{"compound": "Ni3Sn3Bi", "space_group": "No. 8", "method": "PBEsol", "D(E) averaged from about 0.2 eV below to about 0.2 eV above EF [states/eV per atom]": 0.451}
{"compound": "ZrMoN2", "space_group": "No. 187", "method": "PET-MAD-S 1.6 (machine-learned potential)", "lowest ω_opt(Γ) (< 0 if imaginary) [cm⁻¹]": 173.3}
{"compound": "InN (indium(III) nitride)", "space_group": "No. 139", "system": "at a (001) biaxial strain of -0.75%", "method": "PBE", "D(E) averaged from about 0.4 eV below to about 0.4 eV above EF [states/eV per atom]": 0.036}
{"compound": "CsI", "system": "(001) film, about 12 Å thick", "method": "revPBE", "calculated VBM–CBM gap [eV]": 4.14}
{"compound": "Al2GaP2As", "space_group": "No. 44", "system": "(010) face, 11.7-Å-thick slab", "method": "PBE", "ionization potential [eV]": 5.37}
{"compound": "Nb3W", "space_group": "Fm-3m", "system": "Ta substituting for W, 1 in 8", "method": "SevenNet-l3i5 (machine-learned potential)", "substitution energy [eV]": 0.48}
{"compound": "Ta2MoCN2", "space_group": "Amm2", "system": "(010) surface, 9.1 Å film", "method": "r2SCAN", "surface energy per unit area [J/m²]": 3.57}
{"compound": "zinc-blende gallium(III) nitride", "space_group": "No. 216", "system": "(110) face, 11.2-Å-thick slab", "experimental value": "GaN (P63mc): electron affinity = 4.11 eV (n-type)", "method": "r2SCAN", "electron affinity (EA) [eV]": 4.21}
{"compound": "rock-salt CaTe", "space_group": "Fm-3m", "system": "(110) surface, 6.7 Å film", "method": "PBEsol", "ionization potential [eV]": 3.95}
{"compound": "Cd4TeSe3", "space_group": "P-43m", "method": "MACE-MPA-0 (machine-learned potential)", "bulk modulus [GPa]": 38}
{"compound": "SnSSe", "space_group": "C2/m", "experimental value": "SnSSe (alloy, P-3m1): band gap = 1.59 eV (nanostructure, diffuse reflectance)", "method": "LAK", "calculated VBM–CBM gap [eV]": 1.27}
{"compound": "WMoO6", "space_group": "No. 6", "method": "PBE", "remark": "doubtful: it includes the strain energy of another functional's geometry", "formation enthalpy [eV per atom]": -1.99}
{"compound": "WN2", "space_group": "P-6m2", "method": "HSEsol", "calculated Eg^dir [eV]": 1.971}
{"compound": "MnAsO3", "space_group": "R3m", "system": "(11-20) surface, 10.9 Å film", "method": "PBEsol", "D(E) averaged from about 0.2 eV below to about 0.2 eV above EF [states/eV per atom]": 0.167, "spin polarization P close to the Fermi level [%]": 100, "maximum local spin moment [Bohr magnetons]": 3.697}
{"compound": "wurtzite ZnSe", "space_group": "P63mc", "system": "(10-10) surface, 13.8 Å film", "experimental value": "ZnSe (F-43m): ionisation energy = 6.76 eV", "method": "HSEsol", "ionization potential [eV]": 6.33}
{"compound": "In2Al2P3As", "space_group": "Pmm2", "method": "r2SCAN", "calculated width of the largest electronic gap close to EF [eV]": 1.715, "calculated ε(lowest unoccupied) − ε(highest occupied) [eV]": 1.715}
{"compound": "Mg4AsCl5", "space_group": "No. 157", "system": "point defect Te_Cl (site 2 of 2), 1 out of 15", "method": "PBEsol", "lattice parameter a [Å]": 7.600, "lattice parameter c [Å]": 5.152, "average distance from the dopant site to its 3 nearest neighbors [Å]": 2.744, "change in average atomic volume [%]": 3.524}
{"compound": "FeB-type HfSi", "space_group": "Pnma", "method": "LDA", "D(E) averaged from about 0.2 eV below to about 0.2 eV above EF [states/eV per atom]": 0.217}
{"compound": "Rb2PdC2", "space_group": "No. 164", "system": "(11-20) face, 10.7-Å-thick slab", "experimental value": "bulk Rb2PdC2 (P-3m1): smallest direct gap = 2.77 eV (powder, diffuse reflectance)", "method": "r2SCAN", "calculated Eg^dir [eV]": 1.439}
{"compound": "zinc-blende boron monophosphide", "system": "point defect Si_P, 1 out of 27", "method": "PBE", "remark": "doubtful: the moment doesn't fit the electron count, so bands are partly filled on this k-mesh", "total spin moment per cell [Bohr magnetons]": 0.743, "maximum local spin moment [Bohr magnetons]": 0.033}
{"compound": "Ti2TaAlC2", "space_group": "No. 194", "method": "LDA", "D(E) averaged from about 0.4 eV below to about 0.4 eV above EF [states/eV per atom]": 0.351}
{"compound": "HfTiSi2", "space_group": "P21/m", "system": "(010) surface, 7.4 Å film", "method": "r2SCAN", "surface energy per unit area [J/m²]": 1.95}
{"compound": "WSTe", "space_group": "No. 160", "system": "freestanding sheet, thickness of 2 layers", "method": "HSE06", "remark": "doubtful", "ionization potential [eV]": 3.46}
{"compound": "half-Heusler yttrium platinum antimonide", "system": "(110) face, 13.9-Å-thick slab", "method": "PBEsol", "work function φ [eV]": 3.62}
{"compound": "Ti (titanium)", "system": "(11-20) thin film, thickness ~7 Å, Al replacing the outermost Ti atoms", "method": "PBEsol", "D(E) averaged from about 0.2 eV below to about 0.2 eV above EF [states/eV per atom]": 0.927}
{"compound": "Ga2S2Se", "space_group": "Imm2", "system": "(100) surface, 5.6 Å film", "method": "PET-MAD-S 1.6 (machine-learned potential)", "surface energy per unit area [J/m²]": 0.47}
{"compound": "SnGeS2Se2", "space_group": "No. 8", "system": "freestanding sheet, thickness of 2 layers", "method": "PBE+D3(BJ)", "calculated Eg^dir [eV]": 0.349}
{"compound": "LaAlGe (lanthanum aluminum germanide)", "space_group": "No. 109", "system": "(110) face, 4.6-Å-thick slab", "method": "PBE", "average nearest-neighbor distance [Å]": 2.703, "film thickness t from the outermost nuclear positions [Å]": 3.167, "minimum distance between any two atoms [Å]": 2.495}
{"compound": "SbI3Cl5F3", "space_group": "No. 1", "method": "r²SCAN+D3(BJ)-ATM", "remark": "doubtful", "harmonic mean of the directional hole effective masses [m_0]": 5.640}
{"compound": "ScGaN2", "space_group": "No. 156", "system": "(11-20) face, 6.8-Å-thick slab", "method": "PBEsol", "ionization potential [eV]": 4.26}
{"compound": "NbSF2", "space_group": "No. 123", "method": "PBEsol", "lattice parameter a [Å]": 4.052, "lattice parameter c [Å]": 4.677}
{"compound": "GaTe", "system": "Ge substituting for Ga in a sheet, 1 in 18", "method": "PBEsol", "work function φ [eV]": 4.10}